DFT results

Measurements on VO2 (P42/mnm) find a volume of 9.77 Å³/atom (diffraction). tetragonal rutile VO2 was studied in SevenNet-l3i5 (machine-learned potential) (remark: doubtful: it relaxed to a cell whose proportions differ from the given one's by over 8%), where its mean atomic volume equals 10.3 Å^3/atom.

The (11-20) surface of Al2PAs (P3m1) (11.8 Å film) was studied in MACE-MPA-0 (machine-learned potential), where its surface energy σ equals 0.64 J/m2.

Within PBE+D3, an Ag2Li(0001) slab (P-3m1, #164) (6.8 Å thick) is found to have a work function Φ of 4.16 eV.

An O_N center (next to 2 Al and 4 In) in AlIn2Sc2N5 (Imm2, #44) (dopant: O, 10%) was studied in PBE, where its lattice parameter a equals 3.193 angstrom, its length of lattice vector b equals 4.512 angstrom, its unit-cell edge length c equals 16.47 angstrom, its doped-site bond distance d_avg, averaged over the 6 nearest neighbours equals 2.381 angstrom and its ΔV/V (per-atom volumes) equals 2.261 %.

a L12 Ni3Pt(111) slab (Pm-3m, #221) (4.2 Å thick) was studied in LDA (remark: doubtful: it includes the strain energy of another functional's geometry), where its surface energy σ equals 2.68 J/m2.

Within PET-OMAD-S (machine-learned potential), Ti4CN3 (Pm-3m, #221) is found to have a ΔE_f of -1.74 eV/atom.

A nanosheet of In2SeS (R3m, #160) (thickness of 2 layers) was studied in rev-vdW-DF2, where its calculated E_g (direct) equals 1.178 eV.

Within PBEsol, the (001) surface of B20 RhSi (P213) (4.7 Å film) is found to have a work function Φ of 4.45 eV.

A V_Sn[0] center in SnSi2O6 (C2, #5) (36-atom simulation cell) was studied in SCAN, where its total magnetic moment per cell equals 4 μB and its maximum atom-resolved spin moment equals 0.731 μB.

Within PBE, ZnMgSSe (P3m1, #156) is found to have a ΔE_f of -1.07 eV/atom.

As measured, bulk LiTaO3 (R3c) has a band gap of 4.7 eV. Within PBE, the (11-20) surface of ferroelectric LiTaO3 (R3c) (5.1 Å film) is found to have a calculated VBM–CBM gap of 3.88 eV.

A Sb_Se center in PbLi4Se2I2 (P4/mmm, #123) (dopant: Sb, 25%) was studied in AM05, where its total magnetic moment per cell equals 1 μB and its maximum atom-resolved spin moment equals 0.223 μB.

A neutral Mo vacancy in Ti2Mo2CN (I-4m2) (30-atom cell) was studied in r2SCAN, where its density of states within about 0.4 eV of the Fermi energy equals 0.602 states/eV per atom.

Within r2SCAN, CdAsP (I212121) is found to have a ΔE_f of -0.14 eV/atom.

When SbSI (Pnma) is measured, a = 8.49, b = 4.16, c = 10.1 Å (diffraction, on the paper's own axes). Within r²SCAN+D3(BJ), paraelectric SbSI (Pnma) is found to have a lattice parameter a of 8.641 angstrom, a length of lattice vector b of 4.080 angstrom and a unit-cell edge length c of 10.25 angstrom.

Within PBE, Sn2GeSi7 (Cm, #8) is found to have a lattice parameter a of 20.96 angstrom, a length of lattice vector b of 4.043 angstrom, a unit-cell edge length c of 5.737 angstrom and a lattice angle β of the conventional cell of 105.8 degrees.